Simulation summary

TiMo [C2/m, no. 12] by WC → atomic volume 15.9 A^3/atom
SrAu$_{5}$ [P6/mmm, no. 191] by GGA-PBE → atomic volume 21.9 A^3/atom; vs lab value: volume = 21.10 Å³/atom (diffraction)